Simulation summary

When CHf₂N₃Zr₂ (R3̄m) is calculated with GGA-PBE, the average volume per atom is 12.2 A^3/atom.
We ran PBE+D3(BJ) on Se₄Sn₃Te₂ (P3̄m1) and found that its average volume per atom is 27.0 A^3/atom.
We ran PET-OMAD-S+D3(BJ) (machine-learned potential) on 1T-HfSe2 (P-3m1) and found that its average volume per atom is 22.5 A^3/atom.
When ordered In₀.₅Ga₀.₅N (Pna2₁) is calculated with GFN1-xTB (tight binding), the average volume per atom is 14.9 A^3/atom.
We ran GGA-PBEsol on SnWO5 (Pm) (at 5 GPa) and found that its average volume per atom is 12.3 A^3/atom.
When CrFeNi₂ (Pmmm) (+1.6% biaxial strain in the (001) plane) is calculated with MEAM (force field), the average volume per atom is 11.6 A^3/atom.
We ran PET-MAD-S 1.6 (machine-learned potential) on AsB₂N (R3m) and found that its average volume per atom is 9.8 A^3/atom.
When C₆Si₅Sn (P3m1) is calculated with GGA-PBE, the average volume per atom is 11.4 A^3/atom.
We ran DFT-LDA on O₈ScTa₂Y (P2) (+1.5% uniaxial strain along [100]) and found that its average volume per atom is 11.5 A^3/atom.
We ran PET-OMat-S (machine-learned potential) on In₃N₂Sb (P3m1) and found that its average volume per atom is 21.0 A^3/atom.
When Li2IrOsO6 (R-3) (-1% biaxial strain in the (0001) plane) is calculated with GGA-PBE, the average volume per atom is 10.0 A^3/atom.
We ran CHGNet 0.3.0 (machine-learned potential) on Y2O2Se (P-3m1) and found that its average volume per atom is 17.8 A^3/atom.
We ran GGA-PBEsol on Ag₃Cu₃Sn₂ (Pmm2) (+0.75% biaxial strain in the (001) plane) and found that its average volume per atom is 16.2 A^3/atom.
When ZrSi (zirconium monosilicide) (P6₃/mmc) (+1.6% biaxial strain in the (0001) plane) is calculated with PET-OMat-S (machine-learned potential), the average volume per atom is 21.2 A^3/atom. Measurements on unstrained ZrSi (Cmcm) find a volume of 17.49 Å³/atom (diffraction).
We ran GGA-PBEsol on tetragonal hafnium(IV) oxide (-2% biaxial strain in the (001) plane) and found that its average volume per atom is 10.5 A^3/atom. Experiment gives unstrained HfO2 (P21/c) a volume of 11.53 Å³/atom (diffraction).
When AlB₅N₅P (P3m1) is calculated with GFN1-xTB (tight binding), the average volume per atom is 10.4 A^3/atom.
We ran rSCAN on BGaP₂ (R3m) (+1% uniaxial strain along [0001]) and found that its average volume per atom is 16.1 A^3/atom.
When ordered Mg₀.₂₅Cd₀.₅Zn₀.₂₅O (P3m1) is calculated with GGA-PBE, the average volume per atom is 14.7 A^3/atom.
We ran GGA-PBEsol on A15 Nb₃Pt (Pm3̄n) (-3% biaxial strain in the (111) plane) and found that its average volume per atom is 16.4 A^3/atom. Experiment gives unstrained Nb3Pt (Pm-3n) a volume of 17.16 Å³/atom (diffraction).
When CoNiSi₂ (P2₁) (-1% uniaxial strain along [001]) is calculated with GGA-PBE, the average volume per atom is 11.1 A^3/atom.
When InGa4AlAs6 (P3m1) (-1% uniaxial strain along [0001]) is calculated with PET-OMat-S (machine-learned potential), the average volume per atom is 24.6 A^3/atom.
When Zn2SSe (P3m1) is calculated with PET-MAD-S 1.6 (machine-learned potential), the average volume per atom is 21.2 A^3/atom.
When ordered CuCl₀.₇₅Br₀.₂₅ (P3m1) (-1.2% uniaxial strain along [1-100]) is calculated with PET-MAD-S 1.6 (machine-learned potential), the average volume per atom is 19.9 A^3/atom.
We ran GGA-PBE on Al₂Ru (I4/mmm) (+0.5% biaxial strain in the (001) plane) and found that its average volume per atom is 14.1 A^3/atom.
We ran GFN1-xTB (tight binding) on bulk Janus 3R-MoSSe (remark: doubtful: it relaxed to a cell whose proportions differ from the given one's by over 8%) and found that its average volume per atom is 18.6 A^3/atom.
When rocksalt lanthanum monophosphide (+2.4% biaxial strain in the (001) plane) is calculated with GGA-PBE, the average volume per atom is 28.8 A^3/atom. When unstrained LaP (Fm-3m) is measured, the volume is 27.34 Å³/atom (diffraction).
We ran PBE+U on Tl5VO4 (Pmn21) and found that its average volume per atom is 25.8 A^3/atom.
When AlGa₅P₆ (Cm) is calculated with PET-OMAD-S (machine-learned potential), the average volume per atom is 20.2 A^3/atom.
When BiScO₃ (bismuth scandium oxide) (R3c) is calculated with vdW-DF-C09, the average volume per atom is 13.5 A^3/atom. Experiment gives BiScO3 (C2) a volume of 13.73 Å³/atom (diffraction).
When Sc2O3 (R-3c) (+2% uniaxial strain along [0001]) is calculated with rigid-ion Morse (force field), the average volume per atom is 11.8 A^3/atom. When unstrained Sc2O3 (Ia-3) is measured, the volume is 11.96 Å³/atom (diffraction).
We ran DFT-LDA on ZrI₄ (zirconium(IV) iodide) (P2/c) (+1.2% uniaxial strain along [100]) and found that its average volume per atom is 38.3 A^3/atom.
We ran DFT-LDA on ordered In₀.₂Al₀.₈Sb (R3m) and found that its average volume per atom is 29.4 A^3/atom.